Compound & Symmetry & System & experiment & Theory & Result \\
\hline
monoclinic AlGa5P4As2 & Cm, No. 8 & biaxial ε_∥ = -4.5%, (100) plane & - & PBEsol+SOC & computed smallest direct gap 1.168 eV \\
In2O3 & C2/m & -1% biaxial strain in the (100) plane & - & PET-OMAD-S+D3(BJ) (machine-learned potential) & energy relative to the unstrained cell 2.039 meV/atom; mean in-plane stress, positive in tension -2.562 GPa \\
monoclinic In2PAs & Pm, No. 6 & biaxial ε_∥ = +1%, (001) plane & - & PBEsol & longest distance from In to its first shell of neighbours 2.644 Å; strain normal to the (001) plane -0.635 % \\
Lu2InGaO6 & P-3m1 & - & - & PBE & mean electron mass 0.25 electron masses \\
WMoTe4 & P-6m2 & - & - & rev-vdW-DF2 & volume 25.6 Å³ per atom \\
delta′-niobium nitride & P63/mmc, No. 194 & - & volume 10.55 Å³/atom (diffraction) & SevenNet-0 (machine-learned potential) & volume 11.1 Å³ per atom \\
wurtzite indium arsenide & - & - & InAs (wurtzite, P63mc): band gap 0.48 eV (nanostructure, 10 K, polarized photocurrent spectroscopy) & LAK & computed band gap 0.26 eV \\
alpha-beryllium oxide & - & +1.6% strain along [0001], no Poisson relaxation & unstrained BeO (P63mc): static permittivity 7 (ceramic, at 1 MHz) & PBEsol & static permittivity 7.3 \\